DFT results

Tantalum substituting for magnesium (Ta_{Mg}) in cubic Mg2SiO4 (Fd-3m) (1 of 8 replaced) was studied in r²SCAN (remark: doubtful: two programs disagree under PBEsol), where its maximum spin magnetic moment on a single atom equals 0.690 μ_B. Within LDA, Fe5Si3 (P63/mcm) is found to have a density of states N(E) averaged over approximately EF ± 0.4 eV of 0.956 states/eV per atom, a spin polarization near the Fermi level of -40.80 % and a maximum spin magnetic moment on a single atom of 1.776 μ_B. Measurements on it find an ordered moment of 1.05 μB (D8_8 (Mn5Si3 type), for Fe, 0 K, 4d site). Within PET-OMat-S (machine-learned potential), orthorhombic Au12In3Sb (Fmm2) is found to have a θD from elastic constants of 116.2 K. Within PET-OMAD-S (machine-learned potential), tetragonal Ta5WRu4 (P4/mmm) (remark: doubtful: the cell is unstable against strain in DFT) is found to have an arithmetic mean of the Voigt and Reuss shear moduli of 67.02 GPa, an E_Hill of 184.7 GPa, a C11 of 303.1 GPa, a C12 of 250.2 GPa, a C13 of 204.3 GPa and a C33 of 346.2 GPa. Within HSE, a neutral As vacancy (site 2 of 2) in In3PAsSb (Pm) (24-atom cell, from the pure elements) (remark: doubtful: it includes the strain energy of another functional's geometry) is found to have a formation energy of 2.71 eV. Within HSE, zinc substituting for gallium (Zn_{Ga}) in tetragonal Ga2S3 (I41md) (1 of 16 replaced) (remark: doubtful: the cell isn't fully relaxed) is found to have a calculated largest spacing between adjacent energy levels near the Fermi level of 3.427 eV and a calculated electronic gap between occupied and empty levels of 0.000 eV. As measured, undoped Ga2S3 (monoclinic, Cc) has a band gap of 3.05 eV (single crystal, 300 K, thermoreflectance). tetragonal Pd2AuGa2 (100) (P4/mbm) (thickness t = 10.7 Å) was studied in r2SCAN+SOC (remark: doubtful: it includes the strain energy of another functional's geometry), where its surface formation energy equals 1.31 J m-2. Within HSE, phosphorus substituting for oxygen (P_{O}) (site 2 of 2) in monoclinic Sr5CaO6 (C2/m) (1 of 24 replaced) is found to have a calculated largest spacing between adjacent energy levels near the Fermi level of 2.067 eV, a calculated electronic gap between occupied and empty levels of 1.427 eV and a total spin moment per cell of 1 μ_B.